r2SCAN run on tetragonal LaVO4 in I41/amd, N substituting for O, 4.17% N finished: lattice constant a = 7.479 Å, c = 6.558 Å, mean separation between the doped site and its nearest neighbour (NN) = 1.780 Å, relative variation of the volume per atom = 0.575 %
r2SCAN run on ordered Ge0.875Si0.125 in R3m finished: lattice constant a = 3.989 Å, c = 39.05 Å
PBEsol run on ordered GeS0.5Te0.5 in Cm, iodine replacing sulfur, biaxial strain: -2%, strain plane: (100) ({0001} in the hexagonal basis), I doping level: 14.3% finished: lattice constant a = 7.452 Å, unit-cell edge length b = 3.902 Å, c = 6.664 Å, average of the 3 shortest interatomic distances from the doping site = 2.948 Å, relative variation of the volume per atom = 2.833 %
PBEsol run on C15 ZrFe2 in Fd-3m, platinum replacing iron, 1 of 16 replaced finished: lattice constant a = 6.955 Å, average of the 6 shortest interatomic distances from the doping site = 2.544 Å, relative variation of the volume per atom = 1.494 %
PBEsol run on YCuOS in Pmm2, N substituting for O, under +1.6% of biaxial strain in the (001) plane (on the ordered crystal's own axes), 1 in 8 finished: lattice constant a = 3.880 Å, unit-cell edge length b = 4.301 Å, c = 4.040 Å, average of the 4 shortest interatomic distances from the doping site = 2.077 Å, relative variation of the volume per atom = 0.321 %
PBE run on CoNiSi2 in Pmn21 finished: lattice constant a = 3.159 Å, unit-cell edge length b = 5.221 Å, c = 5.801 Å, crystal density = 6.033 g cm⁻³, average nearest-neighbor distance = 2.278 Å, minimum distance between any two atoms = 2.264 Å
PBE+D3(BJ) run on WMoS2Te2 in P3m1, P substituting for S (next to 3 W), 25% P finished: lattice constant a = 3.315 Å, c = 12.66 Å, average of the 3 shortest interatomic distances from the doping site = 2.409 Å, relative variation of the volume per atom = -0.681 %
PBEsol run on Fe3PtPdNi in Amm2 finished: lattice constant a = 3.686 Å, unit-cell edge length b = 3.698 Å, c = 10.99 Å, crystal density = 11.70 g cm⁻³, average nearest-neighbor distance = 2.556 Å, minimum distance between any two atoms = 2.551 Å
PBEsol run on InN, carbon replacing nitrogen, 1 of 18 replaced finished: lattice constant a = 3.538 Å, c = 5.743 Å, average of the 4 shortest interatomic distances from the doping site = 2.163 Å, relative variation of the volume per atom = 0.433 %
PBEsol run on ordered Ge1.5Si1.5N4 in Pm finished: lattice constant a = 7.815 Å, unit-cell edge length b = 2.995 Å, c = 7.845 Å
rev-vdW-DF2 run on orthorhombic PdS2 finished: lattice constant a = 5.524 Å, unit-cell edge length b = 5.601 Å, c = 7.404 Å, crystal density = 4.945 g cm⁻³, average nearest-neighbor distance = 2.189 Å, mean interlayer spacing ⟨d⟩ = 3.702 Å; vs lab value: a = 5.46, b = 5.541, c = 7.531 Å (diffraction, on the paper's own axes), density 4.71 g/cm³ (orthorhombic)
r2SCAN run on Ti2CN in Cmmm, tin replacing titanium (site 1 of 4), with 6.25% tin finished: lattice constant a = 6.102 Å, unit-cell edge length b = 12.23 Å, c = 4.301 Å, average of the 6 shortest interatomic distances from the doping site = 2.188 Å, relative variation of the volume per atom = 2.015 %
PBE run on SrCu2O3 in Pmmn, nitrogen replacing oxygen (6-fold site), with 8.33% nitrogen finished: lattice constant a = 4.048 Å, unit-cell edge length b = 11.24 Å, c = 3.729 Å, average of the 2 shortest interatomic distances from the doping site = 1.841 Å, relative variation of the volume per atom = 2.635 %
PBE+D3(BJ) run on trigonal Se in P3221, Sb substituting for Se, 1 in 27 finished: lattice constant a = 4.116 Å, c = 5.167 Å, average of the 2 shortest interatomic distances from the doping site = 2.672 Å, relative variation of the volume per atom = 0.115 %
PBEsol run on ordered Ge0.25Si0.75O2 in P-4, antimony replacing silicon (site 2 of 2), 1 of 6 replaced finished: lattice constant a = 5.070 Å, c = 7.525 Å, average of the 4 shortest interatomic distances from the doping site = 1.990 Å, relative variation of the volume per atom = 5.309 %
PBE+D3(BJ) run on NbWSe3Te in P3m1, vanadium replacing niobium, 1 of 4 replaced finished: lattice constant a = 3.371 Å, c = 13.03 Å, average of the 6 shortest interatomic distances from the doping site = 2.613 Å, relative variation of the volume per atom = -1.058 %
PBE run on InCu3O2 in R-3m finished: lattice constant a = 5.937 Å, c = 9.816 Å, crystal density = 5.610 g cm⁻³, average nearest-neighbor distance = 1.974 Å, minimum distance between any two atoms = 1.858 Å
PBE run on CuIn2Al3O8 in P1, gallium replacing indium (site 2 of 2), 1 of 4 replaced finished: lattice constant a = 3.237 Å, unit-cell edge length b = 5.683 Å, c = 8.600 Å, average of the 6 shortest interatomic distances from the doping site = 2.057 Å, relative variation of the volume per atom = -2.700 %
PBE run on Ba2HfO4 in I4/mmm finished: lattice constant a = 4.193 Å, c = 13.62 Å
PBE run on In2Ga2S3Se in Pm finished: lattice constant a = 4.991 Å, unit-cell edge length b = 3.879 Å, c = 10.27 Å
PBEsol run on Ni2TiSnO6 in R3 finished: lattice constant a = 5.132 Å, c = 13.70 Å, crystal density = 6.056 g cm⁻³, average nearest-neighbor distance = 1.959 Å, average nearest-neighbor distance around Ni (CN = 6) = 2.053 Å
r2SCAN run on ordered Mg0.25Zn0.75O in Amm2 finished: lattice constant a = 3.230 Å, unit-cell edge length b = 6.452 Å, c = 9.087 Å
r2SCAN run on SnSi2Ge3 in P3m1, magnesium replacing tin (site 1 of 2), 1 of 8 replaced finished: lattice constant a = 4.007 Å, c = 20.30 Å, average of the 4 shortest interatomic distances from the doping site = 2.538 Å, relative variation of the volume per atom = -0.745 %
PBE+D3(BJ) run on Bi2Sb2STe5 in Pm finished: lattice constant a = 7.392 Å, unit-cell edge length b = 4.271 Å, c = 10.25 Å, crystal density = 7.020 g cm⁻³, average nearest-neighbor distance = 2.944 Å, interaxial angle β in the conventional cell = 103.1 °